DFT results

Compound  Space group  System  Method  Remark  Result  measured
Li2CrO3  Fddd  -  r2SCAN+U  -  magnetic moment per atom 0.00 μ_B/atom  -
RbTa(BO3)2  R-3c  -  DFT-r2SCAN  -  compression modulus 61 GPa  -
ScMgPd  P-62m  -  DFT-r2SCAN  -  average volume per atom 19.2 Å3/atom  -
Fe2NiIrPt  Cm  -  DFT-r2SCAN  -  max. atomic moment 3.25 Bohr magnetons; saturation magnetisation μ_0M_s 1.43 T; modulus of the electron spin polarization P(E_F) 33 %; energy advantage of parallel spin alignment over the best alternative arrangement 33.7 meV per magnetic atom  -
Cs2MgTeS  Ima2  -  HSEsol  -  magnetic moment per atom 0.00 μ_B/atom  -
Cu2TaNbSe4  P3m1  -  r2SCAN+rVV10  -  density ρ 8.03 g cm⁻³; E_hull (compound itself excluded from the hull) 79 meV per atom; cohesive energy of the solid 4.93 eV/atom  -
LiCoF4  P2_1/c  -  r2SCAN+rVV10  -  average volume per atom 10.4 Å3/atom  volume = 10.65 Å³/atom (diffraction)
NaBa2O2Br  Imm2  -  r2SCAN+rVV10  -  average volume per atom 24.6 Å3/atom  -
LiScTiO4  C2  -  r2SCANh  -  theoretical lowest direct bandgap 4.78 eV; density ρ 3.60 g cm⁻³  -
SmZn5  P6/mmm  -  r2SCAN+rVV10  -  E_form -0.36 eV/atom  -
BaSe3  P-421m  -  DFT-HSE06  -  E_form -1.18 eV/atom  -
ZrNbF6  Fm-3m  -  DFT-r2SCAN  -  average volume per atom 18.6 Å3/atom  -
Cs2ZrTe2S  Cmcm  -  DFT-PBE  -  density ρ 4.04 g cm⁻³; cohesive energy of the solid 3.78 eV/atom  -
LiTl2AlCl6  Fm-3m  -  DFT-HSE06  -  theoretical band gap 5.18 eV  -
Ti3InN  Pm-3m  -  DFT-r2SCAN  -  E_form -0.98 eV/atom  -
Sr2Ni2O3F2  Fmmm  -  DFT-r2SCAN  -  average volume per atom 13.2 Å3/atom  -
Mn2TaAl  Fm-3m  -  DFT-r2SCAN  -  magnetic moment per atom 1.15 μ_B/atom  -
Na2TiO3  Fddd  -  DFT-r2SCAN  -  average volume per atom 10.7 Å3/atom  -
AgMnF3  R-3c  start: r²SCAN  spin-polarised G0W0@r2SCAN (with PBE+U's spin-orbit coupling added)  -  r2SCAN+G0W0 band gap with SOC 3.43 eV; exchange splitting of the conduction band edge from G0W0 on top of r2SCAN including spin-orbit coupling 0.00 eV  -
CdZn3Te4  I-42m  -  DFT-HSE06  -  magnetic moment per atom 0.00 μ_B/atom  -
Cs2Co2Sn3O10  C2/m  -  DFT-r2SCAN  -  average volume per atom 13.2 Å3/atom  -
Mn2As2O7  P-31m  -  DFT-r2SCAN  -  density ρ 3.88 g cm⁻³; E_hull (compound itself excluded from the hull) 79 meV per atom; cohesive energy of the solid 4.51 eV/atom  -
TiRuRhGe  F-43m  -  DFT-r2SCAN  the magnetic order is undecided  magnetic moment per atom 0.25 μ_B/atom  -
Re2RuAl2  I4/mmm  -  DFT-r2SCAN  -  average volume per atom 13.9 Å3/atom  -
cobalt phosphosulfide (CoPS)  Pca2_1  -  G0W0 with the Wannier-Mott model (from r2SCAN)  with the Wannier-Mott model standing in for that equation, estimated for the indirect exciton, with the direct one at 2.05 eV  theoretical E_g^opt (G0W0+BSE) 1.81 eV  CoPS (pyrite-type derivative, tetragonal): band gap = 0.4 eV (298 K)
zircon-type thorium germanate  -  -  DFT-HSE06  -  theoretical band gap 5.82 eV  -
Hg3B4O8  P-1  -  r2SCAN+rVV10  -  elastic shear modulus 19 GPa; Young's modulus E 49 GPa  -
Rb2Te2  Immm  -  r2SCAN+rVV10  -  E_form -0.95 eV/atom  -
Ta6Ni7C3  I4mm  -  the learned potential PET-OMATPES, at its own relaxed structure and not DFT's  -  volume after relaxation with a machine learning potential 12.22 Å3/atom; formation energy from a machine learning potential at its own optimized geometries -0.390 eV/atom; MLIP energy above competing phases (MLIP-relaxed structures) 93 meV per atom  -
tetragonal lanthanum oxychloride  -  -  DFT-HSE06  -  theoretical lowest direct bandgap 5.77 eV; density ρ 5.38 g cm⁻³; E_hull (compound itself excluded from the hull) -191 meV per atom  density = 5.41 g/cm³
cesium hexafluorophosphate (CsPF6)  R-3  -  DFT-r2SCAN  -  E_form -3.04 eV/atom  CsPF6 (Fm-3m): formation enthalpy = -2379 kJ/mol (298 K)
TlScAlF7  Pm  non-spin-polarized  r2SCAN+rVV10  -  average volume per atom 13.7 Å3/atom  -